[revPBE] ZrMo2 Laves phase: cell length a = 7.641 angstrom [experimental value: a = 7.588 Å (diffraction)]
[PBE0] La2O2Te (I4/mmm): cell length a = 4.119 angstrom, cell parameter along the c axis = 13.143 angstrom [experimental value: a = 4.119, c = 13.085 Å (powder X-ray diffraction)]
[vdW-DF-cx] LiSrBO3 (P21/c): cell length a = 6.437 angstrom, b lattice parameter = 6.725 angstrom, cell parameter along the c axis = 7.672 angstrom, lattice parameter β = 122.47 deg [experimental value: a = 6.476, b = 6.684 Å (diffraction, on the paper's own axes)]
[RPBE] KNbO3 (Pm-3m): cell length a = 4.058 angstrom [experimental value: a = 4.007 Å (cubic perovskite)]